Simulation summary

fergusonite SmNbO4; GGA-PBE (remark: 4f levels left out); theoretical direct band gap: 3.82 eV; vs experimental value: band gap 4.95 eV (monoclinic fergusonite, powder, UV-vis diffuse reflectance)
Laves phase CsBi2 (Fd-3m); AM05; V/N: 37 Å³ per atom
C15 ZrZn2 (Fd-3m); r²SCAN; site-resolved spin magnetic moment of Zr: 0.70 μ_B
CaTi2O4-type MgCr2O4; PBE0 (remark: in its own antiferromagnetic order); magnetization M: 0.0 μB/atom
BaSnS2 (P21/c); vdW-DF-cx; V/N: 28 Å³ per atom; vs experimental value: volume 28.57 Å³/atom (diffraction)
B2 RhGa (Pm-3m); rev-vdW-DF2; heat of formation: -0.6 eV atom⁻¹; vs experimental value: formation enthalpy -146 kJ/mol (give or take 0.024, by direct synthesis calorimetry)
rock-salt BaTe (Fm-3m); DFT-LDA; a: 6.866 Å; vs experimental value: a = 6.99 Å (rock-salt, 298 K)
PbO-type FeSe; rVV10; sound velocity, longitudinal: 3.06 km/s; transverse sound velocity: 1.88 km/s; characteristic Debye temperature Θ: 218 K; vs experimental value: Debye temperature 223 K (in the orthorhombic phase below about 90 K, from the low-temperature heat capacity, on a single crystal)
α-Ti3AlC2; AM05; a: 3.046 Å; lattice parameter c: 18.514 Å; vs experimental value: a = 3.075 Å (312 MAX phase)
geikielite (MgTiO3) (R-3), geometry optimized with r2SCAN; HSE06 with spin-orbit coupling; theoretical direct band gap: 5.33 eV; vs experimental value: band gap 3.7 eV (298 K)
rock salt CeS; optB86b-vdW; bulk elastic modulus: 94 GPa; vs experimental value: bulk modulus 82 GPa
Mn3B4 (Immm); revTPSS; heat of formation: -0.5 eV atom⁻¹; vs experimental value: formation enthalpy -236.4 kJ/mol (orthorhombic, 298 K)